Simulation summary

With r2SCAN, we obtain for PdNaH2 [R-3m, no. 166] an average volume per atom of 11.3 Å³/atom.

With r2SCAN+rVV10, we obtain for Y2AsO4N3 [C2, no. 5] an average volume per atom of 14.4 Å³/atom.

With r2SCAN, we obtain for OsBaPF [P4/nmm, no. 129] an average volume per atom of 19.6 Å³/atom.

With r2SCAN+rVV10, we obtain for GeNb2Te4 [P21/c] an average volume per atom of 26.6 Å³/atom.

Calculations on Al2WO6 [P-31m] with r2SCAN yield an average volume per atom of 9.3 Å³/atom.

With r2SCAN, we obtain for HgGe6Si12N24 [P-6, no. 174] an average volume per atom of 10.9 Å³/atom.

Calculations on CCl4 [P-43m] with optB86b-vdW yield an average volume per atom of 27.8 Å³/atom.

With r2SCAN+rVV10, we obtain for RbTlCl2 [Fm-3m] an average volume per atom of 28.3 Å³/atom.

Calculations on Zr4CON2 [I4/mmm, no. 139] with r2SCAN yield an average volume per atom of 12.3 Å³/atom.

With r2SCAN, we obtain for ThLa2O4Se [P4/mmm, no. 123] an average volume per atom of 18.4 Å³/atom.

Calculations on HgMnS2 [R3m] with r2SCAN+rVV10 yield an average volume per atom of 23.3 Å³/atom.

Calculations on Ca4GeSeS4 [I4, no. 79] with r2SCAN yield an average volume per atom of 23.3 Å³/atom.

With r2SCAN, we obtain for LaB6 [Pm-3m, no. 221] an average volume per atom of 10.2 Å³/atom. In experiments on LaB6 (Pm-3m), the volume is 10.26 Å³/atom (diffraction).

With r2SCAN, we obtain for PtRe6Zr2 [Immm, no. 71] an average volume per atom of 16.2 Å³/atom.

Calculations on As4Se4 [P2_1/c, no. 14] with r2SCAN+rVV10 yield an average volume per atom of 26.9 Å³/atom. When it is measured, the volume is 26.68 Å³/atom (diffraction).

Calculations on TcSb [Pnma, no. 62] with r2SCAN+rVV10 yield an average volume per atom of 18.2 Å³/atom.